Simulation summary

crystal; space group; case; functional; remark; result; measured
N₂Zr₃(11-20) slab; R3m; 9.6 Å film; r²SCAN+SOC; -; work function 3.24 eV; -
AlBHgO₆Sn; R3; -; SCAN+rVV10; doubtful: the cell and its end members may not have kept one structure; energy of mixing from HgB2SnO6 and HgAl2SnO6 in the R-3 structure 145.5 meV/atom; -
Ga₂NiRhSr; I-4m2; Co_Rh defect, 1 in 5; r²SCAN; -; substitution energy 1.47 eV; -
body-centered tetragonal Sn(101) slab; I4/mmm; 12.8 Å film; MVS; doubtful; work function 4.24 eV; Sn (phase not stated): work function 4.42 eV (polycrystal, not well substantiated, contact potential difference)
CaCuNiSi₂; I-4m2; V_Ca[0] defect, 25-atom cell, from the pure elements; LDA; doubtful: it includes the strain energy of another functional's geometry; defect formation energy 4.05 eV; -
HfRu2FeC; P4/mmm; neutral N interstitial, 30-atom cell, from the pure elements; PBEsol; -; defect formation energy 0.71 eV; -
Ni₄Pd₄Rh(110) slab; I4/mmm; 11.2 Å film; PBEsol; -; work function 5.07 eV; -
ClCsF₆(11-20) slab; R-3; 7.9 Å film; r²SCAN; -; surface energy 0.08 J/m2; -
AgAl(100) slab; P4/mmm; 7.1 Å film; vdW-DF; doubtful: it includes the strain energy of another functional's geometry; surface energy 0.85 J/m2; -
FrI₂K(10-10) slab; R-3m; 12.0 Å film; PBEsol; -; surface energy 0.21 J/m2; -
perovskite O₃RuY; -; -; r²SCAN; -; "density of states within about 0.4 eV of the Fermi level 0.361 states/eV per atom; spin polarisation near the Fermi level -73.25 %; largest spin moment on one atom 0.671 μB"; ordered moment 0.33 μB (for Ru, 1.7 K, neutron powder diffraction)
Al2Si2S3O3; P1; -; PBEsol; -; static permittivity 10.8; -
CsRbSe₄Y₂(11-20) slab; P-6m2; 10.4 Å film; r²SCAN; -; electron affinity 2.12 eV; -
As₄BeGe₂Zn(100) slab; I-4; 11.0 Å film; PBEsol; -; calculated band gap 0.69 eV; -
BaO₄Sr₃; Cmmm; -; HSE06; -; "calculated widest gap near the Fermi level 4.164 eV; calculated gap between filled and empty levels 4.164 eV"; -
Sr2Bi2O2Se3; C2/m; As substituting for Se (10-fold site), 1 in 9; PBEsol; -; substitution energy 1.92 eV; -
UPO4Cl; Cmcm; (001) surface, 3.5 Å film; PBEsol+U; -; electron affinity 3.96 eV; -
sulphotsumoite (Bi₃STe₂); -; Cd_Bi defect (next to 3 Bi), 1 in 18; PET-OMat-S+D3(BJ) (machine-learned potential); -; substitution energy 0.82 eV; -
AlAu₆La₂(11-20) slab; P-3m1; 9.4 Å film; PBEsol; -; density of states within about 0.2 eV of the Fermi level 0.432 states/eV per atom; -
C₃HfTi₂(100) slab; I4/mmm; 9.4 Å film; r²SCAN; -; work function 3.61 eV; -
Ti5Ge; C2/m; -; r²SCAN-L; -; density of states within about 0.4 eV of the Fermi level 1.234 states/eV per atom; -
Br₃Sc; R-3; atomically thin sheet, 2 layers; HSE06+D3; -; ionization energy 8.11 eV; -
Cd₂SeTe; P4/nmm; -; r²SCAN; -; volume 25.7 Å³/atom; -
BaSe₄Sn₂Sr; P2/m; Ag_Sn defect (site 1 of 2), 1 in 8; HSE06; -; "calculated widest gap near the Fermi level 1.611 eV; calculated gap between filled and empty levels 0.000 eV"; -
Br₅Li₂Mn; Cm; Sn_Mn defect, 1 in 4; mBEEF; doubtful: the moment doesn't fit the electron count, so bands are partly filled on this k-mesh; "net spin moment of the cell 4.33 μB; largest spin moment on one atom 4.163 μB"; -
Zr3Rh2PdAlIn2; Amm2; -; r²SCAN; -; "lattice constant a 3.434 Å; lattice constant b 13.07 Å; lattice constant c 7.420 Å; density 8.400 g/cm³; mean distance to the nearest neighbour 2.672 Å; mean distance from Rh to its 9 nearest neighbours 2.826 Å"; -
BeCl₃Rb(010) slab; Cmc2₁; 20.6 Å film; WC; -; ionization energy 6.70 eV; -
CePdIn4; Cmcm; (110) surface, 4.4 Å film; PBEsol+D3(BJ); -; net moment 0.18 μB/atom; -
C₃FeLa₃(001) slab; Cmcm; 5.4 Å film; PBEsol; -; "density of states within about 0.2 eV of the Fermi level 0.746 states/eV per atom; spin polarisation near the Fermi level 25.93 %; largest spin moment on one atom 0.515 μB"; -
ScInGaN3; Cc; -; r²SCAN; -; "lattice constant a 10.29 Å; lattice constant b 5.926 Å; lattice constant c 5.372 Å"; -
WSTe; Pmma; sheet, 2 layers; LDA; -; electron affinity 3.80 eV; -
Pd2Au3CuSn6; C2/m; -; r²SCAN; -; energy of formation -0.25 eV/atom; -